Simulation summary

half-Heusler TiCoSn
functional: PBE+D3
formation energy: -0.3 eV/atom

rubidium copper vanadium sulfide Rb2CuVS4 in Fddd, No. 70
functional: r²SCANh
lattice constant a: 5.434 Å
lattice constant b: 13.430 Å
lattice constant c: 23.561 Å
measured: a = 5.448, b = 13.31, c = 23.431 Å (X-ray diffraction, on the paper's own axes)

paratellurite (tellurium dioxide)
functional: HSE06+D3
lattice constant a: 4.766 Å
lattice constant c: 7.561 Å
measured: a = 4.81, c = 7.613 Å (paratellurite, tetragonal)

C12A7 in I-4, No. 82
functional: GGA-PBE
lattice constant a: 12.109 Å
lattice constant c: 12.005 Å

YbIn3 in Pm-3m
functional: HSE06
volume: 26 Å³/atom
measured: volume 24.51 Å³/atom (diffraction)

tetragonal bismuth oxide bromide, lattice parameters and atomic positions from r2SCAN+rVV10
functional: G0W0 and the Wannier-Mott model, for the lowest exciton, which may be dark or indirect
remark: estimated for the indirect exciton, with the direct one at 3.81 eV, and with the binding by the Wannier–Mott model
calculated optical gap: 3.44 eV
measured: band gap 2.92 eV (experimental value quoted from Springer Materials)

zirconium silicon sulfide in P4/nmm, No. 129
functional: LDA
elastic constant C33: 251 GPa
elastic constant C44: 92.7 GPa
elastic constant C66: 145 GPa

barium manganese arsenide in I4/mmm, No. 139, at the r2SCAN geometry
functional: G₀W₀@r²SCAN+U
calculated least direct gap: 1.31 eV

Ba2GaSe4 in P21/c
functional: AM05
volume: 30 Å³/atom

Tl2TeBr6 in P4/mnc, No. 128
functional: r²SCAN, corrected for spin-orbit coupling
formation energy: -0.7 eV/atom

barium magnesium niobate in P-3m1, No. 164
functional: r²SCANh
static dielectric constant: 37
measured: static permittivity 32 (complex perovskite, ceramic, microwave frequency)

Rh2FeSn intermetallic in I4/mmm, No. 139
functional: OFR2
spin moment of Rh: 0.41 μB
spin moment of Fe: 3.20 μB

cobalt fluoride in P42/mnm, No. 136
functional: r²SCAN
remark: in its own antiferromagnetic order
magnetic moment: 0.0 μB/atom

beta-potassium sulphate
functional: vdW-DF2
formation energy: -2.0 eV/atom
measured: formation enthalpy -1437.8 kJ/mol (arcanite, 298 K)

potassium copper niobium sulfide K2CuNbS4 in Fddd, No. 70
functional: r²SCAN+D3
lattice constant a: 5.522 Å
lattice constant b: 12.935 Å
lattice constant c: 22.824 Å
measured: a = 5.585, b = 13.132, c = 23.126 Å (diffraction, on the paper's own axes)

chalcopyrite copper aluminum sulfide
functional: PBE0
calculated least direct gap: 3.85 eV
measured: band gap 3.5 eV (chalcopyrite, 298 K)